LDA (VWN) gives NiCl2 (nickel chloride) in Fm-3m, #225 (remark: doubtful) a DOS near E_F (about ±0.2 eV) of 0.768 states/eV per atom and a degree of spin polarisation around E_F of -95.99 %.

PBEsol predicts that Li3AsO4 (lithium arsenate) in I4/mmm, #139 has a heat of formation of -1.7 eV/atom. Experimentally, Li3AsO4 (Pmn21) has a formation enthalpy of -1702 kJ/mol (298 K, Barin's thermochemical tables).